First-principles data

| formula | symmetry | system | observed | method | result |
|---|---|---|---|---|---|
| stibnite antimony trisulfide | #62 | - | - | r²SCAN+D4 | ω_max(Γ) with LO-TO splitting 348 cm-1 |
| hexaindium heptasulfide | #11 | - | - | HSEsol | E_f -0.6 eV atom⁻¹ |
| pyrite-type nickel disulfide | - | - | band gap = 0.27 eV | B3LYP | calculated electronic band gap 2.3 eV |
| tetragonal sodium thioantimonate | - | - | a = 7.167, c = 7.299 Å (298 K, powder XRD) | optB88-vdW | cell parameter a 7.128 Å; cell parameter along the c axis 7.293 Å |
| cubic tantalum carbide | - | - | cohesive energy = 391 kcal/mol | DFT-r2SCAN | energy of cohesion 8.47 eV atom⁻¹ |
| diyttrium carbide electride | #166 | - | band gap = 0 eV (metallic, no gap) | B3LYP | calculated electronic band gap 0.4 eV |
| Ba2GdNbO6 | I4/m | - | - | r²SCANh | net magnetic moment μ 0.7 μB/atom |
| MnP-type iridium monosilicide | #62 | - | volume = 13.99 Å³/atom (diffraction) | revPBE+D3 | V/N 14 Å³/atom |
| Eu3Fe5O12 | Ia-3d | - | - | r²SCANh | calculated smallest valence-to-conduction band separation at the same k-point 1.79 eV |
| Nb2CAs MAX phase | P63/mmc | - | - | r²SCAN+rVV10 | E_f -0.8 eV atom⁻¹ |
| orthorhombic potassium sulfate | - | - | - | DFT-r2SCAN | K0 34 GPa |
| β-K2SO4-type barium orthosilicate | - | r²SCAN-relaxed geometry | - | CAM-B3LYP | calculated smallest valence-to-conduction band separation at the same k-point 9.71 eV |